DFT results

At the r2SCAN meta-GGA level, pre-perovskite PbTiO<sub>3</sub> (remark: no self-trapped carrier was found) shows an electron self-trapping energy of 0.00 eV and a self-trapping energy of an electron on a metal or metalloid of 0.00 eV.

At the r2SCAN meta-GGA level, the tetragonal Ag<sub>3</sub>VO<sub>4</sub> (213) surface (space group I-42m, no. 121) (remark: perhaps lowered by a distortion) shows a surface energy of 0.41 J/m².

At the r2SCAN meta-GGA level, Mg7MoO4(O2)6 (space group P1) (remark: the magnetic order is undecided) shows a magnetic moment of 0.08 μB per atom.

According to a calculation of effective masses (r2SCAN on HSE06's structure, without spin-orbit coupling), tetragonal Sr<sub>3</sub>In<sub>2</sub>O<sub>6</sub> (space group I4/mmm, no. 139) (remark: or more) has a hole mass in the heaviest direction of 50 mₑ.

At the r2SCAN+rVV10 level, La2HgSb4 (space group P-4m2) shows a density of 7.67 g/cm³, an energy above competing phases of 0 meV/atom, a cohesive energy of 3.81 eV/atom and a states at Fermi level of 0.41 per eV per atom.

At the r2SCAN+rVV10 level, hexagonal BiNb<sub>3</sub>Te<sub>3</sub> (space group P6<sub>3</sub>/m, no. 176) shows a surface energy of the lowest termination of the easiest face of 0.46 J/m² and a work function of the lowest termination of the easiest face of 4.79 eV.

According to DD-r2SCANH with spin-orbit coupling, orthorhombic BaLaCuS<sub>3</sub> (space group Cmcm, no. 63) has an excess of the least direct gap over the band gap by DD-r2SCANH of 0.22 eV.

At the r2SCAN meta-GGA level, monoclinic CuP<sub>2</sub> (space group P2<sub>1</sub>/c, no. 14) shows a magnetic moment of 0.00 μB per atom.

At the a hydrogen-like model (on r2SCAN's band mass) level, Li on Cd's site in beta-CdP2 (space group P43212) (remark: a hydrogen-like estimate) shows a defect's acceptor level, above the valence-band top of 0.10 eV and a defect's deepest level, from the nearer band edge of 0.10 eV.

At the r2SCAN meta-GGA level, the orthorhombic AgZn<sub>2</sub>Al (010) surface (space group Pmm2, no. 25) (remark: on the ZnAl side of (010), C next to Al, H to Al and Zn) shows an energy of CH4's fragments side by side in r2SCAN of 0.82 eV.

At the r2SCAN meta-GGA level, a neutral vacancy on the Pt sublattice in tetragonal ThPt<sub>2</sub>Si<sub>2</sub> (space group P4/nmm, no. 129) shows a change of the net moment by a vacancy of 0.00 μB.

According to r2SCAN meta-GGA, the rhombohedral AgSbTe<sub>2</sub> (01-15) surface (space group R-3m, no. 166) has an ionization energy of 4.57 eV.

According to r2SCAN+rVV10, monoclinic La<sub>4</sub>N<sub>2</sub>Se<sub>3</sub> (space group C2/c, no. 15) has a volume of 25.2 Å³ per atom.

At the r2SCAN+U level, orthorhombic Sr<sub>7</sub>Cu<sub>8</sub>VO<sub>16</sub> (space group Imm2, no. 44) shows a calculated band gap of 0.00 eV.

According to r2SCAN meta-GGA, B2 LaAg has a bulk modulus of 55 GPa. In the lab, it shows a bulk modulus of 48.9 GPa (270 K, from measured elastic constants).

At the r2SCAN meta-GGA level, the (100) surface of CaPtSi3 (space group I4mm) shows a work function of 4.13 eV.

According to G0W0@r2SCAN (with r2SCAN's spin-orbit coupling added), Ba6Hf5S16 (space group I4/mmm) has a calculated least direct gap by G0W0 with spin-orbit coupling of 2.00 eV and a calculated excess of the least direct gap over the band gap by G0W0 with spin-orbit coupling of 0.35 eV.

At the r2SCAN meta-GGA level, β-PrZnPO (space group R-3m, no. 166) shows a formation energy of -2.02 eV per atom.

According to r2SCAN meta-GGA, Y8B31C (space group Imm2) (no spin) has a density of 4.38 g/cm³, a cohesive energy of 6.45 eV/atom and a states at Fermi level of 0.103 per eV per atom.

At the r2SCAN meta-GGA level, the trigonal Al<sub>3</sub>SiCN<sub>3</sub> (10-10) surface (space group P3m1, no. 156) (remark: may be polar) shows a surface energy of 2.57 J/m².

According to DFT (PBEsol), tetragonal ordered Hg<sub>0.5</sub>Cd<sub>0.5</sub>Te (space group P-4m2, no. 115) has a bulk modulus of 42 GPa.

According to the study of a defect in DD-RSH-CAM (with r2SCAN+rVV10's lattice and size correction), interstitial Cu in wurtzite ZnTe has a defect's donor level by DD-RSH-CAM, below the conduction-band bottom of 0.71 eV, a defect's acceptor level by DD-RSH-CAM, above the valence-band top of 2.45 eV and a defect's deepest level by DD-RSH-CAM, from the nearer band edge of 0.71 eV.

According to the study of a defect (r2SCAN+rVV10, along one configuration coordinate), N incorporated on the O sublattice in brownmillerite Ba<sub>2</sub>In<sub>2</sub>O<sub>5</sub> has a defect's Huang-Rhys factor of 18.0 and a room-temperature width of the acceptor's emission band of 0.51 eV.

At the r2SCAN, initial state alone level, AlB$_2$BiO$_6$ (space group #5) (element: O) shows a mean initial-state estimate of the O 1s binding energy of 526.42 eV and a range of the initial-state estimates of O 1s over the sites of 0.78 eV.

According to r2SCAN meta-GGA, orthorhombic NdNiP<sub>2</sub> (space group Pnma, no. 62) has a density of 6.17 g/cm³, an energy above competing phases of 73 meV/atom and a states at Fermi level of 0.69 per eV per atom.

According to r2SCAN+rVV10, the tetragonal ZrIn (100) surface (space group P4/mmm, no. 123) has a surface energy of 1.76 J/m².

At the r2SCAN meta-GGA level, orthorhombic Er<sub>2</sub>Co<sub>2</sub>Sn (space group Immm, no. 71) (remark: 4f moments left out) shows a largest atomic moment of 1.31 μB, a magnetisation of 0.18 T, a size of the spin polarisation at Fermi level of 44 % and a lead of parallel spins over the best other order of 20 meV per magnetic atom.

At the r2SCAN+rVV10 level, trigonal Ba<sub>5</sub>Co<sub>5</sub>O<sub>14</sub> (space group P-3m1, no. 164) shows a formation energy of -2.13 eV per atom.

According to a calculation of effective masses (r2SCAN on HSE06+D3's structure, without spin-orbit coupling), monoclinic Bi<sub>2</sub>In<sub>4</sub>Se<sub>9</sub> (space group P2<sub>1</sub>/m, no. 11) has a distance from the electrons' edge to the other spin's of 0.00 eV, an electrons' distance to the next band at their edge of 0.32 eV, a holes' least distance to the next band, among the states near their edge of 0.03 eV, a hole mass in the lightest direction of 0.61 mₑ, a hole mass in the heaviest direction of 4.77 mₑ and a distance from the holes' edge to the other spin's of 0.00 eV.

According to r2SCAN meta-GGA, cubic HgF<sub>2</sub> (space group Fm-3m, no. 225) has a formation energy of -1.62 eV per atom. Experimentally, HgF2 (Fm-3m) has a formation enthalpy of -422.6 kJ/mol, or -1.46 eV/atom (fluorite (C1), 298.15 K).

According to r2SCAN meta-GGA, the triclinic Lu<sub>4</sub>Hf<sub>3</sub>O<sub>12</sub> (111) surface (space group P-1, no. 2) has an ionization energy of 6.37 eV.

According to r2SCAN+rVV10, orthorhombic Rb<sub>2</sub>HgSe<sub>2</sub> (space group Pbam, no. 55) has a bulk modulus of 17 GPa.